First-principles data

With PET-OMat-S (machine-learned potential), we obtain for Ta3VW2C3 [#156] a G_VRH of 123.4 GPa, a Young's modulus (Voigt–Reuss–Hill average) of 318.3 GPa, an elastic stiffness c11 of 448.6 GPa, an elastic stiffness c12 of 133.5 GPa, an elastic stiffness c13 of 162.7 GPa and an elastic stiffness c33 of 454.7 GPa.
With LDA, we obtain for KLa2RuO6 [#12] (remark: not the ground state; doubtful: it includes the strain energy of another functional's geometry) an E_f of -2.60 eV per atom.
With PBEsol, we obtain for V8Ir [#139] an electronic density of states near the Fermi level (within about 0.2 eV) of 1.079 states/eV per atom, a G_VRH of 64.12 GPa, a Young's modulus (Voigt–Reuss–Hill average) of 175.6 GPa, an elastic stiffness c11 of 344.5 GPa, an elastic stiffness c12 of 152.8 GPa and an elastic stiffness c13 of 172.6 GPa.
With PET-OMat-S (machine-learned potential), we obtain for ordered Ga0.2Al0.8P0.4As0.6 [#119] an elastic stiffness c44 of 54.39 GPa, a Hill-averaged Poisson ratio of 0.251, a Vickers hardness (empirical model) of 6.431 GPa, an aggregate compressional wave velocity VP of 6.104 km s⁻¹, a polycrystalline shear wave velocity of 3.521 km s⁻¹ and a Debye characteristic temperature from elastic data of 412.6 K.
With PBEsol, we obtain for MnFeAgAl3 [#139] (remark: without LO-TO splitting) a highest-frequency Γ mode without LO–TO splitting of 384 cm-1.
With mBEEF, we obtain for Ru2Si [#189] (remark: doubtful: it includes the strain energy of another functional's geometry) an E_f of -0.32 eV per atom.
Calculations on Sc3HfZn4 [P4/mmm] with vdW-DF3-opt1 yield an E_f of -0.36 eV per atom.
Calculations on Li2ZnGeSe4 [I-42m] with LDA yield a theoretical direct band gap of 1.101 eV. Measurements on Li2ZnGeSe4 (Pc) find a band gap of 2.5 eV (powder, diffuse reflectance).
With vdW-DF2, we obtain for LiSePS [#6] (remark: without LO-TO splitting) a highest-frequency Γ mode without LO–TO splitting of 478 cm-1.
With PBEsol, we obtain for Ti2W3S4Se6 [P3m1] an electronic density of states near the Fermi level (within about 0.4 eV) of 0.439 states/eV per atom.
With rVV10, we obtain for Sn2HgO2Cl2 [C2/m] (remark: without LO-TO splitting) a highest-frequency Γ mode without LO–TO splitting of 464 cm-1.
Calculations on InB4P2Sb3 [#160] (4 GPa) with r2SCAN yield an atomic volume of 17.5 Å3/atom.
Calculations on Pb6SSe5 [#12] (biaxially strained by +1% in the (100) plane) with HSE06 yield a lattice parameter a of 7.459 Å, a lattice constant b of 13.15 Å, a c of 7.594 Å, a density of 7.914 g/cm^3, an average nearest-neighbour interatomic distance of 3.046 Å and a shortest Se nearest-neighbour distance of 3.070 Å.
Calculations on B-type Sc2O3 [#12] (+1.5% uniaxial strain parallel to [001]) with r2SCAN yield a static dielectric constant κ of 23.8. When unstrained Sc2O3 (phase not stated) is measured, the static permittivity is 14 (single crystal, 298 K, 50 Hz to 50 kHz).
Calculations on MgWPt2 [P4/mmm] with HSE06 yield a theoretical band gap Eg of 0.00 eV.
With PBEsol, we obtain for YRh2NiB [P4/mmm] an elastic stiffness c33 of 325.5 GPa, an elastic stiffness c44 of 64.50 GPa, a Hill-averaged Poisson ratio of 0.305, an aggregate compressional wave velocity VP of 5.870 km s⁻¹, a polycrystalline shear wave velocity of 3.110 km s⁻¹ and a Debye characteristic temperature from elastic data of 433.1 K.